Task: estimate the DFT-PBEsol result for Sr<sub>2</sub>Ti<sub>2</sub>Bi<sub>2</sub>OF<sub>2</sub> (I4/mmm).
Answer: E<sub>form</sub> -2.2 eV atom⁻¹

Task: estimate the GW (G0W0 from r²SCAN) result for Zn3SSe2 (P3m1).
Answer: computed E<sub>g</sub>^dir 2.655 eV

Q: What does optB88-vdW give for Sc<sub>4</sub>BiSe<sub>3</sub> (Pmmm) (remark: doubtful: it includes the strain energy of another functional's geometry)?
A: The E<sub>form</sub> is -1.5 eV atom⁻¹.

Q: What does QSGW give for AuCuBrI (P3m1)?
A: The computed band-gap energy is 1.9 eV.

Task: estimate the HSEsol result for BaGe<sub>6</sub> (Cmcm).
Answer: density of states N(E) averaged over approximately E<sub>F</sub> ± 0.4 eV 0.223 states/eV per atom

Task: estimate the DFT (r2SCAN) result for Nb<sub>5</sub>CN<sub>4</sub> (R-3m) (pressurized to 1.5 GPa).
Answer: volume per atom 11 A^3/atom

Q: What does PET-OMat-S (machine-learned potential) give for PdSiS (Pca2<sub>1</sub>)?
A: The volume per atom is 17 A^3/atom.

Q: What does DFT-PBEsol give for Al<sub>3</sub>S<sub>4</sub> (C2/m)?
A: The density of states N(E) averaged over approximately E<sub>F</sub> ± 0.2 eV is 0.178 states/eV per atom.

Q: What does MACE-MPA-0 (machine-learned potential) give for HgZn<sub>3</sub>S<sub>2</sub>Se<sub>2</sub> (R3m)?
A: The E<sub>form</sub> is -0.6 eV atom⁻¹.

Q: What does BEEF-vdW give for Sr<sub>2</sub>Fe<sub>3</sub>O<sub>5</sub> (Immm)?
A: The net spin moment is 1.1 Bohr magnetons per atom.

Task: estimate the DFT (r2SCAN) result for VTa<sub>5</sub>C<sub>6</sub> (C2/m).
Answer: density of states N(E) averaged over approximately E<sub>F</sub> ± 0.4 eV 0.369 states/eV per atom

Q: What does DFT (r2SCAN) give for InGeP (P3m1)?
A: The mean NN distance is 2.611 Å, the lattice parameter along the a axis is 3.734 Å and the c is 5.240 Å.

Task: estimate the DFT (r2SCAN) result for Pt5Ni (P4/mmm) (spins ferromagnetic) (remark: doubtful).
Answer: volume per atom 15 A^3/atom

Task: estimate the OFR2 result for Cu<sub>3</sub>AuSn<sub>6</sub> (R-3m).
Answer: density of states N(E) averaged over approximately E<sub>F</sub> ± 0.2 eV 0.415 states/eV per atom

Q: What does DFT-PBEsol give for Pd2CuGa (P4/mmm)?
A: The Debye temperature (elastic) is 359.7 K.

Task: estimate the PET-OMat-S (machine-learned potential) result for AlMn (P4/mmm) (biaxially strained by +2.4% in the (001) plane) (remark: not the ground state; doubtful: it relaxed to a cell whose proportions differ from the given one's by over 8%).
Answer: total energy per atom referenced to zero strain 11.24 meV atom⁻¹ and average in-plane normal stress (+ tensile, − compressive) 5.265 GPa

Task: estimate the r²SCAN+D3(BJ) result for As<sub>2</sub>SO<sub>2</sub> (C2) (biaxially strained by +1.5% in the (001) plane).
Answer: electron band mass 0.80 mₑ

Task: estimate the DFT-PBEsol result for Re4Fe2PtPd3 (P4mm).
Answer: volume per atom 14 A^3/atom

Q: What does DFT-PBEsol give for CrO<sub>3</sub> (Pm-3m) (remark: not the ground state)?
A: The volume per atom is 8 A^3/atom.
As measured, CrO3 (Ama2) has a volume of 14.71 Å³/atom (diffraction).

Task: estimate the hybrid DFT (HSE06) result for FrCsMnF<sub>5</sub> (Pmmm).
Answer: crystallographic density D<sub>x</sub> 4.566 g/cm3, mean NN distance 2.227 Å, lattice parameter along the a axis 4.289 Å, unit-cell edge length b 6.458 Å, c 6.642 Å and Cs-site bond length averaged over the 10 nearest neighbours 3.174 Å

Q: What does SCAN+rVV10 give for In2Al6As7P (P3m1)?
A: The hole effective mass m<sub>h</sub>* harmonically averaged over directions is 0.275 mₑ.

Task: estimate the DFT-PBEsol result for Sr<sub>4</sub>Al<sub>5</sub>La (P4/mmm).
Answer: E<sub>form</sub> -0.1 eV atom⁻¹

Q: What does DFT (r2SCAN) give for TiAu<sub>4</sub> (I4/m) (biaxially strained by -1% in the (001) plane)?
A: The strain along the (001) plane normal is 1.578 %.

Task: estimate the DFT (LDA) result for Zr<sub>5</sub>Se<sub>6</sub>Te<sub>4</sub> (P-3m1).
Answer: density of states N(E) averaged over approximately E<sub>F</sub> ± 0.4 eV 0.291 states/eV per atom